{"formula": "Na4Mg2Al20O33F2", "sg": "R-3m", "xc": "r²SCAN", "formation energy per atom [eV per atom]": -3.19}
{"formula": "Al16Li15O32", "sg": "R-3m", "xc": "r²SCAN", "magnetic moment [μB/atom]": 0.00}
{"formula": "Ru2LaSi2", "sg": "I4/mmm", "xc": "r²SCAN+rVV10", "shear modulus [GPa]": 82, "Young's modulus E [GPa]": 203}
{"formula": "YLuCl6", "sg": "R-3", "xc": "r²SCAN", "density [g cm⁻³]": 3.57, "decomposition energy ΔE_d (compound minus competing phases) [meV atom⁻¹]": 19, "cohesive energy [eV per atom]": 4.61}
{"formula": "Cu7Ni5", "sg": "Cmmm", "xc": "r²SCAN", "formation energy per atom [eV per atom]": 0.04}
{"formula": "BiLa2TlO7", "sg": "P4_122", "xc": "r²SCAN", "magnetic moment [μB/atom]": 0.00}
{"formula": "Be2TeSe", "sg": "P4_12_12", "xc": "r²SCAN+rVV10", "magnetic moment [μB/atom]": 0.00}
{"formula": "Pt6HfY", "sg": "R-3m", "case": "(0001) slab", "xc": "r²SCAN", "work function φ [eV]": 4.33}
{"formula": "ZnSO4", "sg": "Pnma", "lab value": "formation enthalpy = -983 kJ/mol (powder, standard thermochemical table)", "xc": "HSE06", "formation energy per atom [eV per atom]": -1.50}
{"formula": "Mo3Sb4Te3", "sg": "Im-3m", "case": "H(i) center", "xc": "r²SCAN+rVV10", "binding energy E_b of one inserted H atom [eV]": -0.97, "volume change on inserting one H atom [Å³]": 7.1, "Δμ_tot of the cell upon incorporation of a single H atom [μ_B]": -0.92}
{"formula": "W7TaMnCa7O32", "sg": "P1", "xc": "r²SCAN+U+rVV10", "volume [Å^3/atom]": 12.5}
{"formula": "Y5Ce3O13", "sg": "R-3", "xc": "HSE06", "calculated energy band gap [eV]": 0.40}